Calculated properties

According to hybrid DFT (HSE06), SrP2O6 (P-31m, #162) has a calculated bandgap of 7.54 eV. Measurements on SrP2O6 (amorphous) find an optical gap of 6.8 eV (VUV transmission edge). At the DD-r2SCANH level, GaAgTe2 (I-42d, #122) ((110)-plane biaxial strain: -1.5%) shows a calculated bandgap of 1.34 eV. When unstrained GaAgTe2 (chalcopyrite, I-42d) is measured, the band gap is 1.32 eV (298 K, direct). At the DFT (PBEsol) level, Mo2TaHf (Fm-3m, #225) shows a calculated bandgap of 0.00 eV. At the DFT (LDA) level, NaSbSe2 (R-3m) (+1.5% biaxial strain in the (11-20) plane) shows a calculated bandgap of 0.52 eV. Experimentally, unstrained NaSbSe2 (Fm-3m) has a band gap of 1.3 eV (298 K, approximate). At the HSEsol level, Ga2CS (I-42d, #122) ((100)-plane biaxial strain: -1.2%) shows a calculated bandgap of 2.34 eV. At the hybrid DFT (HSE06) level, Li3SbS4 (I-42m, #121) shows a calculated bandgap of 3.40 eV. At the LDA (VWN) level, SnAl2MgO6 (R3, #146) shows a calculated bandgap of 3.36 eV. According to optB88-vdW, PdNiP (P-62m) (on the lattice of FeNiP) has a calculated bandgap of 0.00 eV. At the optB88-vdW level, VCaB4 (P6/mmm, #191) (using the CaNbB4 cell parameters) shows a calculated bandgap of 0.00 eV. According to DFT (LDA), SrZrN2 (R-3m) has a calculated bandgap of 0.17 eV. At the hybrid DFT (HSE06) level, MgCN2 (P63/mmc, #194) (under uniaxial strain of -3.6% in the [1-100] direction, other dimensions fixed) shows a calculated bandgap of 4.82 eV. At the r2SCAN+D3(BJ) level, Li10N3Br (P-6m2) (+1% biaxial strain in the (0001) plane) shows a calculated bandgap of 1.92 eV. At the hybrid DFT (HSE06) level, ScGaN2 (C2/m) shows a calculated bandgap of 2.39 eV. At the rMS-RPBEl level, Rh2PtAl3 (P4/mmm) shows a calculated bandgap of 0.00 eV. According to DFT (PBEsol), InAu4Pd (P-1, #2) has a calculated bandgap of 0.00 eV. According to HISS, SrTi2Ir3 (P4/mmm) has a calculated bandgap of 0.00 eV. At the DFT (r2SCAN) level, Ru2TiGe (P4/mmm, #123) shows a calculated bandgap of 0.00 eV. At the optB88-vdW level, Bi6La3SbAs2 (C2/m, #12) ((010)-plane biaxial strain: -0.5%) shows a calculated bandgap of 0.00 eV. At the DFT (PBEsol) level, NaKO (P4/nmm, #129) shows a calculated bandgap of 2.32 eV. At the MS0 level, InZnY2 (P4/mmm, #123) shows a calculated bandgap of 0.00 eV. According to rVV10, ordered HgGaS1.5Te0.5 (P3m1, #156) (under 1 GPa) has a calculated bandgap of 0.00 eV. At the HISS level, SnCdPAs (I212121, #24) ((100)-plane biaxial strain: -2%) shows a calculated bandgap of 1.19 eV. According to HISS, CuAu-ordered CuInS2 (P-4m2) (+0.5% biaxial strain in the (001) plane) has a calculated bandgap of 1.78 eV. In the lab, unstrained CuInS2 (I-42d) shows a band gap of 1.5 eV (optical absorption and thermoreflectance). According to hybrid DFT (HSE06), AgBO2 (Cc, #9) has a calculated bandgap of 2.77 eV. According to DD-RSH-CAM, NaK2H2F (Cm, #8) ((001)-plane biaxial strain: -2.4%) has a calculated bandgap of 6.71 eV. According to HSE12, Mo2TaSiC4 (P3m1, #156) has a calculated bandgap of 0.00 eV. At the HISS level, MoAs2 (C2/m, #12) ((001)-plane biaxial strain: -1.6%) shows a calculated bandgap of 0.00 eV. In the lab, unstrained MoAs2 (C2/m) shows a band gap of 0 eV (a metal, no gap). At the DFT (r2SCAN) level, wurtzite BeO (P63mc) shows a calculated bandgap of 8.52 eV. Measurements on it find a band gap of 10.59 eV (ground-state structure, not zinc-blende; at Γ). According to hybrid DFT (HSE06), Ir2RuW (Amm2, #38) has a calculated bandgap of 0.00 eV. According to r2SCANh+SOC, hexagonal CdTe ((11-20)-plane biaxial strain: +2%) has a calculated bandgap of 1.30 eV. Measurements on CdTe (wurtzite, P63mc) find a band gap of 1.53 eV (nanostructure, micro-photoluminescence). At the DD-r2SCANH level, chalcostibite CuSbS2 shows a calculated bandgap of 1.53 eV. As measured, CuSbS2 (Pnma) has an optical gap of 1.5 eV (surface oxidised to antimony oxide, optical measurements). According to optB88-vdW, In2CuAgTe4 (I-42m, #121) ((001)-plane biaxial strain: +2%) has a calculated bandgap of 0.00 eV.